Computed values

| crystal | symmetry | experiment | method | result |
|---|---|---|---|---|
| sodium sulfocyanate | Pca2_1 | NaSCN (Pnma): volume 19.36 Å³/atom (diffraction) | PBEsol | volume 17.9 Å³/atom |
| SrAlSi | P-6m2 | SrAlSi (phase not stated): superconducting temperature 5.1 K | isotropic Eliashberg theory in r2SCAN | superconducting temperature by isotropic Eliashberg theory in r2SCAN 4.8 K |